DFT results

When C20H8Cl4N2 (P21/c) at ambient pressure is measured, the volume is 11.88 Å³/atom (150 K, diffraction). We ran rVV10 on C20H8Cl4N2 in P2_1/c (at 4 GPa) and found that its atomic volume is 9.9 Å³/atom.
When ScZr2In3 intermetallic in Cmmm (-2.4% biaxial strain in the (010) plane) is calculated with r2SCAN, the atomic volume is 21.4 Å³/atom.
When YNiAl3 intermetallic in Pnma (-0.75% uniaxial strain along [010]) is calculated with r2SCAN, the atomic volume is 17.3 Å³/atom.
When Ba2SnTe3 (barium tin telluride) in C2/c (at 3 GPa) is calculated with PBEsol, the atomic volume is 36.1 Å³/atom.
When Zn5SnSe3TeS2 in Cm is calculated with PBEsol, the atomic volume is 20.3 Å³/atom.
We ran PBEsol on ScHfAl4 intermetallic in F-43m and found that its atomic volume is 17.3 Å³/atom.
When PdPbI6 in R-3m (+0.75% biaxial strain in the (0001) plane) is calculated with PET-MAD-S 1.6 (machine-learned potential), the atomic volume is 41.2 Å³/atom.
When ordered GaAs0.125P0.375Sb0.5 in C2 is calculated with PET-OMAD-S (machine-learned potential), the atomic volume is 24.2 Å³/atom.
When OsGaO4 in P21/c (-1% biaxial strain in the (100) plane) is calculated with r2SCAN, the atomic volume is 10.3 Å³/atom.
We ran MACE-MPA-0 (machine-learned potential) on ordered Hf0.5Zr0.5V3Ge2 in Amm2 (+1.2% biaxial strain in the (001) plane) and found that its atomic volume is 15.8 Å³/atom.
When HfIr7 intermetallic in Fm-3m is calculated with PET-OMat-S (machine-learned potential), the atomic volume is 15.0 Å³/atom.
We ran r2SCAN on Al6AuCuLa6Si4 in P-62m (+1.5% biaxial strain in the (0001) plane) and found that its atomic volume is 22.8 Å³/atom.